Calculated properties

According to r²SCAN+D3(BJ)-ATM, chalcopyrite ZnSiAs2 [I-42d] has an energy of formation of -0.27 eV per atom. In experiments on it, the formation enthalpy is -92.9 kJ/mol.
At the PBEsol+D3(BJ) level, NaLiAgAs [F-43m] shows an energy of formation of -0.39 eV per atom.
According to mBEEF, Cu6SnSb [Fm-3m] has an energy of formation of 0.02 eV per atom.
According to LDA, Au2BrI [P-42_1m] (remark: doubtful: it includes the strain energy of another functional's geometry) has an energy of formation of -0.20 eV per atom.
At the PBEsol level, beta-silicon nitride [P6_3/m] shows an energy of formation of -1.22 eV per atom. Experimentally, it has a formation enthalpy of -828 kJ/mol (powder, 298.15 K, fluorine combustion calorimetry).
At the PET-OMat-S (machine-learned potential) level, Al8As7N [F-43m] shows an energy of formation of -0.46 eV per atom.
At the r2SCAN level, Sc3CuIn2Al3 [P-62m] shows an energy of formation of -0.48 eV per atom.
According to optB88-vdW, LuAP [P2_1/m] has an energy of formation of -3.66 eV per atom.
At the r2SCAN level, Hf2ZrVN2 [Pm] shows an energy of formation of -1.22 eV per atom.
According to r²SCAN+SOC, W2RuPt [I4/mmm] has an energy of formation of -0.15 eV per atom.
At the PET-MAD-S 1.6 (machine-learned potential) level, TiRhGe [P-62m] shows an energy of formation of -0.83 eV per atom.
According to r2SCAN, Na2LiAg3C6 [R32] has an energy of formation of 0.33 eV per atom.
At the r2SCAN level, CaLaSe2 [P4/mmm] shows an energy of formation of -2.25 eV per atom.
According to PBEsol, ThOsH6 [R-3m] has an energy of formation of -0.45 eV per atom.
According to r2SCAN, BaIn2O4 [Fd-3m] has an energy of formation of -2.11 eV per atom.
According to HSE06, Ba4Zr3PbO12 [Im-3m] has an energy of formation of -2.99 eV per atom.
At the LDA level, silicon carbide [Pnnm] shows an energy of formation of 0.10 eV per atom. When SiC (phase not stated) is measured, the formation enthalpy is -67 kJ/mol (298 K).
At the PET-MAD-S 1.6 (machine-learned potential) level, GaAl2B2P5 [R3m] shows an energy of formation of -0.35 eV per atom.
According to PET-OMat-S (machine-learned potential), AuPbSb [F-43m] has an energy of formation of -0.08 eV per atom.
According to PBEsol, BaCuGe3 [I4mm] has an energy of formation of -0.42 eV per atom.
At the MACE-MPA-0 (machine-learned potential) level, LiTiPtAl [F-43m] shows an energy of formation of -0.83 eV per atom.
At the optB88-vdW level, Zr2CuSb3 [P-4m2] shows an energy of formation of -0.47 eV per atom.
At the HSE06 level, Sc3Pt2 [P-3m1] shows an energy of formation of -1.23 eV per atom.
According to MACE-MPA-0 (machine-learned potential), Y2MnRe3Al4C2 [Fmmm] has an energy of formation of -0.35 eV per atom.